Ga4NPAs2 (space group P3m1), at a pressure of 2 GPa by PET-OMat-S (machine-learned potential) -> volume 19.4 Å³ per atom
HgMg2BN3 (space group I4/mmm) by PET-OMAD-S (machine-learned potential) -> volume 12.0 Å³ per atom
AuBSe2 (space group I-42d) by HSE06 -> volume 18.8 Å³ per atom
Sn2HgCdAg4S4Se4 (space group P1), at a pressure of 1 GPa by r2SCAN -> volume 25.8 Å³ per atom
β-SrGeP2O8, -2.4% (001) biaxial strain by r2SCAN -> volume 11.8 Å³ per atom; vs observed: unstrained SrGeP2O8 (C2/c): volume 12.17 Å³/atom (293 K, diffraction)
In4SiS3 (space group P2/c) by r²SCAN+D4 -> volume 21.8 Å³ per atom
GaCo3Sc2 (space group R-3m) by PBEsol -> volume 13.7 Å³ per atom
SnCdPbS3 (space group P3m1) by PET-OMAD-S (machine-learned potential) -> volume 22.9 Å³ per atom
SnF2O3S2 (space group P3121) by LDA -> volume 13.9 Å³ per atom
Sn4Pt (space group Ccce), [100] axis strained uniaxially by +1% by HSE06 -> volume 23.7 Å³ per atom; vs observed: unstrained Sn4Pt (Ccce): volume 23.39 Å³/atom (diffraction)
Hf2SSeTe2 (space group Pmm2), at a pressure of 0.5 GPa by r2SCAN -> volume 28.7 Å³ per atom
ramsdellite titanium dioxide (space group Pnma) by HSE06 -> volume 11.4 Å³ per atom; vs observed: volume 11.43 Å³/atom (diffraction)
Rb2SiH5F (space group I4mm) by PBEsol -> volume 14.8 Å³ per atom
Al4PdNiMn2 (space group Pmmm) by MACE-MPA-0 (machine-learned potential) -> volume 13.1 Å³ per atom
ScHf3P2 (space group P-4m2) by PBEsol -> volume 17.1 Å³ per atom
PbV2 (space group I4/mmm) by rSCAN -> volume 16.6 Å³ per atom
SnGeN2 (space group R-3m) by PBEsol -> volume 13.6 Å³ per atom
BiMg6SbN (space group F-43m) by SG4 -> volume 19.7 Å³ per atom
Nb4FeIr3 (space group I4/mmm) by HSE06 -> volume 15.3 Å³ per atom
Ga2TiMg (space group P4/mmm) by PBEsol -> volume 15.9 Å³ per atom
SnPb7Se4Te4 (space group Pm), -0.8% biaxial strain in the (010) plane by GFN1-xTB (tight binding) -> volume 27.1 Å³ per atom
LaTeF (space group P4/nmm) by SevenNet-l3i5 (machine-learned potential) -> volume 23.9 Å³ per atom
SnSTe (space group F-43m) by r2SCAN -> volume 29.3 Å³ per atom
Ta3Si5Ge (space group C2) by PBEsol -> volume 14.5 Å³ per atom
Ti3La4O12 (space group R-3), -3% (11-20) biaxial strain by PET-MAD-S 1.6+D3(BJ) (machine-learned potential) -> volume 11.7 Å³ per atom; vs observed: unstrained Ti3La4O12 (R-3): volume 12.33 Å³/atom (diffraction)
Ti8Ge (space group I4/mmm), [110] axis strained uniaxially by +1% by GFN1-xTB (tight binding) -> volume 17.3 Å³ per atom
KCsGe2H6 (space group Pm) by LDA -> volume 16.8 Å³ per atom
InAu3Ni (space group I4mm), at a pressure of 5 GPa by r2SCAN -> volume 16.3 Å³ per atom
AgTi (space group R-3m) by PET-OMat-S (machine-learned potential) -> volume 17.3 Å³ per atom; vs observed: AgTi (P4/mmm): volume 17.17 Å³/atom (diffraction)
PtCa8 (space group Fm-3m) by PBEsol -> volume 37.5 Å³ per atom
InIr2U2 (space group P4/mbm) by PBEsol -> volume 20.0 Å³ per atom
Sr2Au2InGa5 (space group C2) by r2SCAN -> volume 21.9 Å³ per atom